Simulation summary

Ta₂NbW₃C₆ (tantalum niobium tungsten carbide) (Cm, monoclinic)
functional: GAM
average DOS within approximately ±0.4 eV of the Fermi level: 0.545 states/eV per atom

FrRb₂Br₃ (francium rubidium bromide) (P3̄m1, trigonal), (101̄0) surface plane, slab thickness = 17.1 Å
functional: HSE06 hybrid DFT
⟨d_NN⟩: 3.398 angstrom
slab thickness between the outermost nuclei: 15.79 angstrom
shortest interatomic contact: 3.204 angstrom

Sc-Pd-Ag compound Sc₂PdAg (Fm3̄m, cubic), (110) surface plane, slab thickness = 4.7 Å
functional: HSE06 hybrid DFT
average DOS within approximately ±0.2 eV of the Fermi level: 0.749 states/eV per atom

Mn2Ge (P63/mmc)
functional: DFT-LDA
net magnetization: 1.14 μB/atom

Mg3ZnN (Pm-3m)
functional: HSE12s
highest Γ-point phonon frequency of the simulation cell: 493.5 cm^-1
VRH Poisson's ratio: 0.222
polycrystalline P-wave velocity: 6.673 km s⁻¹
polycrystalline transverse sound velocity: 3.987 km s⁻¹
θ_D from elastic constants: 526.8 K

Ca-Ag-Al compound CaAg₂Al₂ (P4/nmm, tetragonal)
functional: r2SCAN meta-GGA
atomic volume: 20.6 Å³/atom

MgScPt6 (P4/mmm)
functional: DFT-LDA
average DOS within approximately ±0.4 eV of the Fermi level: 0.732 states/eV per atom

FrRb4H5 (Immm), (100) surface, 4.2 Å film
functional: HISS
calculated min. direct gap: 3.641 eV

Sc-Rh-Ga compound Sc₅Rh₆Ga (Immm, orthorhombic), (001) surface plane, slab thickness = 13.3 Å
functional: HSE06 hybrid DFT
electron work function: 3.96 eV

FrLiAg2S2 (C2/m)
functional: r2SCAN meta-GGA
hole effective mass m_h* harmonically averaged over directions: 0.745 m_e
median optical transition energy E_med: 5.540 eV
energy relative to the composition-weighted average of FrLi₃S₂ and FrAg₃S₂ in their P3̄m1 forms: -13.91 meV/atom

Pd₃Tl₂Se₂ (palladium thallium selenide) (R3̄m, rhombohedral), Se-site P (P_{Se}), 1 in every 8 substituted
functional: HSE06 hybrid DFT
average DOS within approximately ±0.4 eV of the Fermi level: 0.361 states/eV per atom

gamma-TiCu (P4/nmm), Ta substituting for Ti, 1 in 16
functional: optPBE-vdW
average DOS within approximately ±0.4 eV of the Fermi level: 0.604 states/eV per atom

Sr3SiO (Pnma), (001) surface, 7.0 Å film
functional: HSE12s
calculated min. direct gap: 0.353 eV
measured: Sr3SiO (Pnma): optical gap 0.84 eV (from a Tauc plot for a direct gap, at room temperature, by diffuse reflectance, on a pressed powder)

Ir-Au compound IrAu₅ (P1̄, triclinic)
functional: DFT-LDA
remark: doubtful
largest local magnetic moment (spin contribution): 0.000 Bohr magnetons

Ba₃NiO₅ (barium nickel oxide) (I4/mcm, tetragonal), O-site F (F_{O}) (next to 6 Ba), 1 in every 20 substituted
functional: r2SCAN meta-GGA
cell parameter a: 7.275 angstrom
unit-cell edge length c: 11.58 angstrom
avg. dopant–NN distance (6 neighbors): 2.837 angstrom
relative variation of the volume per atom: -0.002 %

LaGaSbBi (C222₁, orthorhombic)
functional: PET-OMat-S (machine-learned potential)
K_0: 49 GPa